Computed values

[DFT-r2SCAN] GdBiSe3 (R3m): theoretical band gap Eg = 1.5 eV
[HSEsol] BiCu8In4Al4Te15 (P1): theoretical band gap Eg = 0.0 eV
[DD-RSH-CAM with spin-orbit coupling] strontium silver selenide (SrAg2Se2) (P-3m1): theoretical band gap Eg = 1.8 eV
[DFT-HSE06] platinum ruthenium oxide (PtRu11O48) (C2): theoretical band gap Eg = 2.2 eV
[DFT-HSE06] silver tin phosphide (Ag4SnP10) (R3m): theoretical band gap Eg = 0.0 eV
[DFT-r2SCAN] CaGeF6 (R-3): theoretical band gap Eg = 7.4 eV
[DFT-HSE06] Nb-Ni-Sn compound Nb4Ni5Sn5 (I-4): theoretical band gap Eg = 0.7 eV
[HSE06 with spin-orbit coupling] Mg2Ge2As3P (C2): theoretical band gap Eg = 1.7 eV
[DFT-r2SCAN] Rb4CaBr6 (R-3c): theoretical band gap Eg = 4.9 eV
[DFT-HSE06] NaHoHf2O6 (Imm2) (remark: 4f levels left out): theoretical band gap Eg = 6.1 eV
[DFT-HSE06] Li2NiOF2 (P4/nmm): theoretical band gap Eg = 4.7 eV
[DFT-HSE06] alpha-arsenic monosulfide: theoretical band gap Eg = 2.3 eV [experiment: band gap 2.4 eV (single crystal, photoconductivity threshold)]
[DFT-HSE06] gallium carbide (Ga4C3) (R-3m): theoretical band gap Eg = 1.1 eV
[DFT-r2SCAN] scandium rhodium antimonide (Sc2Rh5Sb) (Pbam): theoretical band gap Eg = 0.0 eV
[DFT-HSE06] CuSbF6 (Fm-3m): theoretical band gap Eg = 0.5 eV
[DFT-r2SCAN] Ba5Nb2O9(O2) (C2/c): theoretical band gap Eg = 3.2 eV
[DFT-r2SCAN] BaSrMgSi2O7 (P2_1): theoretical band gap Eg = 5.2 eV
[G0W0 with spin-orbit coupling] GeSiS4 (I-4): theoretical band gap Eg = 4.1 eV
[DFT-HSE06] scandium molybdenum technetium oxide (Sc7Mo12TcO48) (P1): theoretical band gap Eg = 1.3 eV
[DFT-HSE06] ThB2O5 (C2/c): theoretical band gap Eg = 6.9 eV
[DFT-HSE06] cubic sodium tetraselenoantimonate: theoretical band gap Eg = 1.9 eV
[r²SCAN+U] magnesium platinum molybdenum oxide (Mg7PtMo16O32) (Fmm2): theoretical band gap Eg = 1.0 eV
[DFT-HSE06] tetragonal Sr2CaWO6: theoretical band gap Eg = 4.6 eV [experiment: Sr2CaWO6 (P21/c): band gap 3.6 eV (powder, diffuse reflectance)]
[DD-r²SCANH with spin-orbit coupling] lanthanum titanium oxide (La2TiO5) (Cmcm): theoretical band gap Eg = 5.7 eV
[DFT-HSE06] CuGePS (R3m): theoretical band gap Eg = 0.6 eV
[DD-r²SCANH with spin-orbit coupling] lanthanum molybdenum oxide (LaMoO5) (P2_1/c): theoretical band gap Eg = 5.0 eV
[r²SCANh] Ag16Cd7SnSi8S32 (Cm): theoretical band gap Eg = 2.1 eV
[DD-r²SCANH with spin-orbit coupling] strontium tantalum oxide (Sr4Ta2O9) (P-3c1): theoretical band gap Eg = 7.1 eV [experiment: Sr4Ta2O9 (cubic): band gap 4.81 eV (powder)]
[DFT-HSE06] thallium copper tin sulfide (Tl2Cu2SnS4) (Ibam): theoretical band gap Eg = 1.0 eV [experiment: band gap 1.4 eV (powder)]
[evGW0] scandium aluminum nitride (ScAl3N4) (Cm): theoretical band gap Eg = 5.6 eV
[G0W0 with spin-orbit coupling] RbIrS2 (R-3m): theoretical band gap Eg = 2.2 eV
[DFT-r2SCAN] Pb2VO2(SeO3)2Cl (P21): theoretical band gap Eg = 1.6 eV [experiment: Pb2VO2(SeO3)2Cl (monoclinic): band gap 2.41 eV]